First-principles data

Compound; Space group; System; measured; Functional; Remark; Result
Ag2ZnSnS4; I-42m; -; -; r²SCAN0; -; theoretical bandgap energy 2.3 eV
Cs3O4F; I4/mmm, #139; -; -; SevenNet-0 (machine-learned potential); without LO-TO splitting; highest-frequency Γ mode without LO–TO splitting 1120 cm⁻¹
cubic Mn3B7O13Br boracite; -; FM configuration; -; HSE06 hybrid DFT; -; highest spin magnetic moment among all atomic sites 4.197 μB
Ga2ZnY9; Cmmm, #65; -; -; r2SCAN meta-GGA; -; theoretical bandgap energy 0.0 eV
Sn3Ge2Si7; P3m1, #156; (11-20) in-plane biaxial strain of -2%; -; r²SCAN+SOC; -; "E_strained − E_unstrained 10.27 meV/atom; mean in-plane normal stress in the tension-positive convention -3.489 GPa"
Ag5Cu; Cmmm, #65; (001) in-plane biaxial strain of +3%; -; EAM (force field); -; "E_strained − E_unstrained 5.363 meV/atom; mean in-plane normal stress in the tension-positive convention 1.552 GPa"
PtW8; I4/mmm, #139; -; -; HSE06 hybrid DFT; -; formation enthalpy 0.1 eV/atom
C6H8As2; P2_1/c, #14; -; -; r2SCAN meta-GGA; -; hole effective mass m_h* harmonically averaged over directions 0.424 m_0
NiCo4; Immm, #71; (100) in-plane biaxial strain of -2%; -; PBEsol+DMFT; -; "highest long-lived on-site d-electron moment in the paramagnetic (PM) phase 0.724 μB; maximum equal-time d-shell moment 1.591 μB; quasiparticle mass enhancement 2.051"
Au4Li3NaBr8; R-3m, #166; +2.4% biaxial strain parallel to (0001), zero out-of-plane strain; -; OFR2; -; theoretical smallest valence-to-conduction band gap at the same k-point 2.868 eV
Sn2FeBa3O9; P-3m1, #164; uniaxial [11-20] strain of +0.8%; -; PET-OMat-S (machine-learned potential); -; "E_strained − E_unstrained 0.505 meV/atom; tension-positive uniaxial stress 1.426 GPa"
Sn3Cd5; P4/mmm, #123; -; -; r2SCAN meta-GGA; -; "calculated density 7.911 g/cm3; ⟨d_NN⟩ 3.171 Å; length of lattice vector a 3.257 Å; c 18.17 Å; average nearest-neighbor distance at the 12-coordinate Cd site 3.223 Å"
Al3InN3Sb; Cm, #8; -; -; optB88-vdW; doubtful: it includes the strain energy of another functional's geometry; formation enthalpy -0.9 eV/atom
CuAu3; Pmmn, #59; -; CuAu3 (ordered L1_2, Pm-3m): band gap 0 eV (metallic, no gap); HSE06 hybrid DFT; -; theoretical bandgap energy 0.0 eV
AlInCu2S2TeSe; P1, #1; -; -; r2SCAN meta-GGA; doubtful: it includes the strain energy of another functional's geometry; formation enthalpy -0.6 eV/atom
Hf5ZrGa2O2; Amm2; -; -; TM; -; near-Fermi-level density of states (DOS, window half-width ≈ 0.2 eV) 0.500 states/eV per atom
In5P3As2; C2, #5; -; In5P3As2 (alloy, F-43m): band gap 0.93 eV (film, 4 K, photoluminescence); DFT-LDA; doubtful: the result may owe much to the strain of another method's geometry; theoretical bandgap energy 0.0 eV
Pd2SrAsP3; Imm2, #44; (010) in-plane biaxial strain of -0.8%; -; HSE06 hybrid DFT; -; V/N 20 Å³/atom
elemental bromine; Cmce, #64; -; -; vdW-DF-cx; -; theoretical smallest valence-to-conduction band gap at the same k-point 1.204 eV
Pb3Te4; C2/m; -; -; MACE-MPA-0 (machine-learned potential); -; bulk modulus 27 GPa
H4MnSb3NS6; R3, #146; lattice fixed to that of H4MnAs3NS6; -; HSE06 hybrid DFT; -; highest spin magnetic moment among all atomic sites 4.538 μB
IrCa8; Fm-3m, #225; -; -; SG4; -; lowest zone-center optical phonon frequency (negative if imaginary) 60.63 cm⁻¹
AgNi3Co4; P2/m, #10; -; -; OFR2; -; "near-Fermi-level density of states (DOS, window half-width ≈ 0.2 eV) 0.972 states/eV per atom; spin polarization near the Fermi level -69.66 %; highest spin magnetic moment among all atomic sites 1.787 μB"
MoNb; Imm2, #44; -; -; r2SCAN meta-GGA; -; formation enthalpy -0.1 eV/atom